Computed values

| formula | symmetry | method | bulk modulus B [GPa] | experiment |
|---|---|---|---|---|
| MnSiO₃ clinopyroxene | - | r2SCAN+U | 83 | bulk modulus = 102 GPa (clinopyroxene P21/c) |
| α-WB | I4₁/amd, no. 141 | MS2 | 368 | bulk modulus = 381 GPa (powder, radial X-ray diffraction in a diamond anvil cell to 36 GPa) |
| γ-Ge₃N₄ | Fd3̄m, no. 227 | revPBE | 203 | bulk modulus = 295 GPa (powder, high-pressure equation of state) |
| β′-CuZn | - | revTPSS | 145 | bulk modulus = 116.2 GPa (298 K, adiabatic) |
| RuB2-type OsB₂ | - | LAK | 311 | bulk modulus = 343 GPa (equation of state) |
| tetragonal BaMoO₄ | - | PET-MAD, Reuss's bound at 300 K, on a structure that the potential relaxed and DFT didn't | 59 | bulk modulus = 56 GPa (scheelite, high-pressure synchrotron powder X-ray diffraction) |
| rhombohedral perovskite LaAlO₃ | - | optB86b-vdW | 192 | bulk modulus = 190 GPa |
| rocksalt EuTe | Fm3̄m, no. 225 | LAK | 35 | bulk modulus = 40 GPa (high-pressure compression) |
| L12 ScAl₃ | Pm3̄m, no. 221 | PBE+D3 | 94 | bulk modulus = 91.5 GPa (L12 ordered cubic, 298 K) |
| zincite (ZnO) | - | r2SCAN | 150 | bulk modulus = 143.58 GPa (wurtzite, single crystal, 293 K, adiabatic, Hill average, ultrasonic pulse) |
| Ge1 O4 Zr1 | I4₁/a, no. 88 | r2SCANh | 236 | bulk modulus = 238 GPa (high-pressure angle-dispersive powder X-ray diffraction) |
| SrIn2As2 | P63/mmc | PBE+D3 | 48 | - |
| Bi2 Ga4 O9 | Pbam, no. 55 | PBE+D3 | 91 | bulk modulus = 102 GPa (synchrotron powder XRD in diamond anvil cell) |
| zinc-blende CdS | F-43m | PBEsol | 61 | CdS (hexagonal, P63mc): bulk modulus = 59 GPa (293 K, polycrystal average from single-crystal data) |
| berndtite (SnS₂) | P3̄m1, no. 164 | r2SCANh, Reuss's bound, as under hydrostatic pressure | 11 | bulk modulus = 29 GPa (berndtite, single crystal, isothermal, linear P-V fit to 5 GPa, static compression) |
| rocksalt EuS | - | r2SCANh | 52 | bulk modulus = 61 GPa (cubic) |